{"formula": "monoclinic Ta2NbVO10", "sg": "Pm, monoclinic", "xc": "r²SCAN", "remark": "doubtful", "mean electron effective mass [m_e]": 1.97}
{"formula": "Cs3KAg2Sb2", "sg": "Pm", "xc": "mBJ", "remark": "doubtful", "mean electron effective mass [m_e]": 0.56}
{"formula": "monoclinic Ga2Al2SiO8", "sg": "Cm, monoclinic", "case": "+0.75% equibiaxial strain in (001)", "xc": "LDA", "mean electron effective mass [m_e]": 0.36}
{"formula": "monoclinic CdMnS2", "sg": "Cm, monoclinic", "xc": "PBEsol", "mean electron effective mass [m_e]": 0.27}
{"formula": "monoclinic SnSiO4", "sg": "C2, monoclinic", "case": "-1.2% equibiaxial strain in (010)", "xc": "PBEsol", "mean electron effective mass [m_e]": 0.64}
{"formula": "HfSe2", "case": "sheet", "xc": "WC", "mean electron effective mass [m_e]": 0.32}
{"formula": "WSSe", "case": "free-standing 2D crystal", "xc": "PBEsol", "remark": "doubtful", "mean electron effective mass [m_e]": 0.62}
{"formula": "Lu4Ti3O12", "sg": "R-3", "xc": "PBE", "mean electron effective mass [m_e]": 1.46}
{"formula": "rhombohedral MgHgS2", "sg": "R3m, rhombohedral", "xc": "PBE", "mean electron effective mass [m_e]": 0.12}
{"formula": "tetragonal CdSnO2", "sg": "P4/nmm, tetragonal", "xc": "LDA", "mean electron effective mass [m_e]": 0.59}
{"formula": "MgZn2Te3", "sg": "Imm2", "case": "+3% biaxial strain in the (001) plane, other dimensions held", "xc": "mBJ", "mean electron effective mass [m_e]": 0.19}
{"formula": "monoclinic BaSnF6 (barium hexafluorostannate)", "sg": "P2/m, monoclinic", "xc": "PBE", "mean electron effective mass [m_e]": 0.67}
{"formula": "AgInI2", "case": "free-standing 2D crystal, +1.6% uniaxial strain along the shortest lattice vector, other dimensions fixed", "xc": "LAK", "remark": "doubtful: the k-points may have missed a band edge, or a crossing of bands", "mean electron effective mass [m_e]": 0.54}
{"formula": "orthorhombic AlGaAsP", "sg": "Pmm2, orthorhombic", "case": "-2.4% equibiaxial strain in (010)", "xc": "PBE", "mean electron effective mass [m_e]": 0.36}
{"formula": "trigonal InScN2", "sg": "P3m1, trigonal", "case": "-2% uniaxial strain parallel to [1-100]", "xc": "PBEsol", "mean electron effective mass [m_e]": 0.21}
{"formula": "Ba2ScNbO6", "sg": "P4/mmm", "case": "-2% biaxial strain in the (001) plane", "xc": "PBEsol", "remark": "doubtful", "mean electron effective mass [m_e]": 0.42}
{"formula": "rock-salt AgCl", "sg": "Fm-3m", "case": "+2.4% biaxial strain in the (111) plane", "xc": "PBEsol", "mean electron effective mass [m_e]": 0.26, "experimental value": "unstrained AgCl (Fm-3m): electron mass = 0.43 m_e"}
{"formula": "hexagonal Cs2CO3 (dicesium carbonate)", "sg": "P63/mcm, hexagonal", "case": "lattice fixed to that of Tl2CO3", "xc": "PBE", "mean electron effective mass [m_e]": 0.54}
{"formula": "pyrochlore lanthanum dititanate", "sg": "Fd-3m, cubic", "case": "+1% equibiaxial strain in (001)", "xc": "r²SCAN", "mean electron effective mass [m_e]": 0.95}
{"formula": "Rb2AuCuO2", "sg": "C2/m", "xc": "PBE+U+D4", "remark": "doubtful", "mean electron effective mass [m_e]": 1.02}
{"formula": "monoclinic MgCd2Zn2O5", "sg": "C2/m, monoclinic", "case": "under uniaxial strain of -2.25% in the [100] direction, other dimensions fixed", "xc": "PBE", "mean electron effective mass [m_e]": 0.16}
{"formula": "trigonal InGaP2", "sg": "P3m1, trigonal", "xc": "WC", "mean electron effective mass [m_e]": 0.18, "experimental value": "InGaP2 (alloy, F-43m): electron mass = 0.092 m_e (film, optically detected cyclotron resonance)"}
{"formula": "cubic CsRbMnH6", "sg": "F-43m, cubic", "xc": "PBEsol", "mean electron effective mass [m_e]": 2.92}
{"formula": "monoclinic W2MoS5Se", "sg": "Cm, monoclinic", "xc": "PBE+D3(BJ)", "remark": "doubtful", "mean electron effective mass [m_e]": 0.56}